First-principles data

When tetragonal Ag1 Ga1 Se2 in P-4m2 is calculated with PET-OMat-S (machine-learned potential), the average volume per atom is 25.8 Å3/atom. As measured, Ag1 Ga1 Se2 (I-42d) has a volume of 24.42 Å³/atom (diffraction).
When SrSi4O9 in P-6c2 is calculated with r2SCAN, the calculated lowest direct band-gap energy E_dir is 5.401 eV.
When Mn2Li3Au3 in Pmmm is calculated with SOGGA11 (remark: not the ground state; doubtful: it relaxed to a cell whose proportions differ from the given one's by over 8%), the E_form is -0.33 eV atom⁻¹.
When monoclinic Ge1 Pt5 in C2/m is calculated with WC, the density of states within about 0.4 eV of the Fermi energy is 0.803 states/eV per atom.
When monoclinic Al1 Cd1 Cu1 S3 in Cm is calculated with GW (G₀W₀@HSE06), the calculated E_gap is 1.91 eV.
We ran PBEsol on triclinic Ag3 Cu1 Hg2 S8 Si2 in P1 and found that its me* is 0.14 m_0.
When Pd3IrGe4 in C2/m (on the lattice of Co3IrGe4) is calculated with r2SCAN, the calculated E_gap is 0.00 eV.
When tetragonal Fe1 Ni1 Pd2 in P4/mmm ((001) plane strained biaxially by +1%) is calculated with MACE-MPA-0 (machine-learned potential), the average volume per atom is 13.7 Å3/atom.
When SrBi2PbO6 in R3 is calculated with r2SCAN, the E_form is -1.59 eV atom⁻¹.
When orthorhombic La2 Lu1 Sn2 in Immm is calculated with HSE06, the Debye temperature (elastic) is 242.6 K.
We ran PET-MAD-S 1.6 (machine-learned potential) on orthorhombic Al1 As1 Ga1 P1 in Pmm2 ((001) plane strained biaxially by -2%) and found that its average volume per atom is 21.1 Å3/atom.
We ran HSE06 on tetragonal Al5 Cu1 Rh4 in P4/mmm (+2.4% biaxial strain in (001), no Poisson relaxation) (remark: doubtful) and found that its density of states within about 0.2 eV of the Fermi energy is 0.170 states/eV per atom.
We ran HSE06 on SnGeO2 in Pc (+1% biaxial strain in the (010) plane, other dimensions held) and found that its absorption edge at α = 10 μm⁻¹ is 3.681 eV, its reflectivity R(λ = 589 nm) is 18.30 %, its refractive index at 589 nm is 2.495, its optical constant k at λ = 589 nm is 0.000, its refractive index at 193 nm is 1.755 and its optical constant k at λ = 193 nm is 1.277.
When PdCo2PtGe2 in Amm2 (at 4.5 GPa) is calculated with HSE12s, the net magnetization is 0.00 μB/atom.
We ran HSE06 on monoclinic Hf1 N4 Ti2 V1 in Cm (constrained to the HfZr2VN4 lattice) and found that its calculated E_gap is 0.00 eV.
When hexagonal Ge1 N2 Ti3 in P6_3/mmc ((11-20) plane strained biaxially by -1.5%) is calculated with MACE-MPA-0 (machine-learned potential), the average volume per atom is 11.6 Å3/atom.